First-principles data

DFT (PBE) predicts that Ca5Ag3 [I4/mcm] has a magnetic moment of 0.00 μ_B/atom.
r²SCAN+D4 predicts that C3O3N3Cl3 (trichloroisocyanuric acid) [R-3c] has a calculated smallest direct gap of 3.74 eV.
r²SCAN+rVV10 gives K2CdSiTe4 [I-42m] a ρ_calc of 4.66 g cm⁻³, a formation energy with respect to competing phases of -30 meV per atom and a cohesive energy per atom of 3.00 eV per atom.
r²SCAN+rVV10 predicts that Cs2CaICl3 [Cmcm] has a ΔHf of -2.41 eV per atom.
DFT (PBE) gives NdMg3 [R-3m] a G of 13 GPa and a modulus of elasticity of 34 GPa.
r²SCAN+U predicts that Na3VNF5 [P-1] has a ρ_calc of 2.76 g cm⁻³ and a formation energy with respect to competing phases of 65 meV per atom.
vdW-DF-cx gives La2GeI2 [P-3m1] a volume of 36.7 Å^3/atom. Measurements on it find a volume of 37.29 Å³/atom (diffraction).
r2SCAN meta-GGA predicts that Na3Co2O6 [Fdd2] has a ρ_calc of 4.10 g cm⁻³, a formation energy with respect to competing phases of 69 meV per atom, a cohesive energy per atom of 4.02 eV per atom and a DOS at EF of 0.19 per eV per atom.
r2SCAN meta-GGA predicts that As (arsenic) [C2/m] has a magnetic moment of 0.00 μ_B/atom.
r2SCAN meta-GGA gives RuNbO4 [I41md] a ΔHf of -2.12 eV per atom.
derived from the RPA on formation and cohesion (on PBEsol's orbitals) gives Sr2Bi [I4/mmm] a RPA-calculated compound formation energy ΔEf per Sr of -1.31 eV.
DFT (PBE) predicts that TbNiSi [Pnma] has a ΔHf of -0.80 eV per atom.
DFT (PBE) predicts that Cs4KMnS4 [C2/c] has a volume of 38.9 Å^3/atom.
DFT (PBE) gives Mn2FeBe3 [R-3m] a largest local moment of 2.28 μ_B, a magnetization of 0.00 T, a spin polarization ratio at the Fermi energy (absolute value) of 0.0 % and an energy gain of the FM state over the most stable alternative spin configuration of -77 meV per magnetic atom.
DFT (PBE) gives Ag3F14 [I4/m] a magnetic moment of 0.06 μ_B/atom.
r2SCAN meta-GGA gives LiMnF3 [R32] a magnetic moment of 0.00 μ_B/atom.
r2SCAN meta-GGA gives Rb2ZnO2 [Ibam] a volume of 18.8 Å^3/atom. Experimentally, Rb2ZnO2 (P21/c) has a volume of 21.15 Å³/atom (diffraction).
r2SCAN meta-GGA gives Sr2Rh3ZnP4 [C222] a bulk modulus of 79 GPa.
PBE0 predicts that ScAlF6 [Fm-3m] has a volume of 13.9 Å^3/atom.
r2SCAN meta-GGA predicts that SrZn2 [Imma] has a volume of 23.3 Å^3/atom. When it is measured, the volume is 24.28 Å³/atom (diffraction).
PBE force theorem predicts that CoF3 (cobalt trifluoride) [C2/c] (transition: Néel) has a Weiss constant θ from force-theorem Jij of 35 K, an energy width of the spin-wave dispersion within the force-theorem approach of 54 meV and a spin-wave velocity (magnetic force theorem) of 14.9 km s⁻¹.
r²SCAN+rVV10 gives K2Tl3Mo2I11 [C2/m] a ΔHf of -0.71 eV per atom.
DD-r²SCANH with spin-orbit coupling gives B5SeS4 [R-3m] a calculated electronic band gap of 3.12 eV.
r2SCAN meta-GGA gives Li4SeS2 [P4mm] a magnetic moment of 0.00 μ_B/atom.